First-principles data

- CoNiSi₄ in P4/mmm, (101) surface plane, 12.3-Å-thick slab: GGA-PBEsol work function φ 5.0 eV
- ordered Ge₀.₅Si₀.₅O₂ in C222₁, (110) surface plane, 15.0-Å-thick slab: GGA-PBE IP 8.3 eV
- InGaNAs in P3m1, (11-20) surface plane, 5.6-Å-thick slab: LDA IP 5.3 eV
- high-temperature clinoenstatite (magnesium metasilicate), (001) surface plane, 9.9-Å-thick slab: GGA-PBE specific surface energy 1.1 J m⁻²
- Y₂SbNbO₈ in C2: SevenNet-0 (machine-learned potential) volume per atom 13 Å³/atom
- ordered ZnSe₀.₅S₀.₅ in Pmn2₁: GGA-PBEsol a-axis length 3.875 Å, lattice constant b 6.721 Å, c-axis length 6.361 Å, mass density 4.847 g/cm^3, mean distance to the closest neighbouring atom 2.347 Å, smallest interatomic separation 2.317 Å
- theta-Al2O3 in C2/m, (001) surface, 10.9 Å film: LDA specific surface energy 1.9 J m⁻²; vs lab value: Al2O3 (phase not stated): mean surface energy = 0.905 J/m² (polycrystal)
- ordered W₀.₇₅Mo₀.₂₅Se₂ in P-6m2, neutral Cu interstitial, 36-atom supercell, referenced to the pure elements: PBE+D3(BJ) E_f 2.0 eV
- ordered Sn₀.₂Si₀.₈C in P3m1, substitutional B on the C site (site 4 of 5), 1 out of 15: GGA-PBE a-axis length 3.201 Å, c-axis length 13.24 Å, doped-site bond distance d_avg, averaged over the 4 nearest neighbours 1.974 Å, relative variation of the volume per atom 1.225 %
- beta-mercury sulfide: HSE computed Eg 0.5 eV; vs lab value: HgS (F-43m): optical gap = 0.54 eV (film, absorption edge from transmission and reflection)
- Al₃PAsSb in P3m1, neutral As on the P site, 24-atom supercell, referenced to the pure elements: PET-OMat-S (machine-learned potential) E_f 0.2 eV
- ordered Sc₀.₇₅Al₀.₂₅N in Pmmm, neutral Sc on the Al site, +0.75% biaxial strain in the (100) plane (cubic {110}), 32-atom supercell, referenced to the pure elements: GGA-PBEsol E_f -2.0 eV
- ZnTe in F-43m, (110) surface, 12.7 Å film: LDA specific surface energy 0.4 J m⁻²; vs lab value: surface energy = 0.56 J/m² ((110) face, fracture energy, fracture experiments)
- MoSi2-type Hf₂Cu in I4/mmm, substitutional Zr on the Hf site, 10% Zr doping, -0.8% biaxial strain in the (001) plane: GGA-PBEsol density of electronic states g(E) within roughly 0.4 eV on either side of the Fermi level 0.605 states/eV per atom
- In₂Al₅ in R-3m: GGA-PBE volume per atom 20 Å³/atom
- W2C in Pbcn, neutral W vacancy, 24-atom cell: r²SCAN density of electronic states g(E) within roughly 0.4 eV on either side of the Fermi level 0.419 states/eV per atom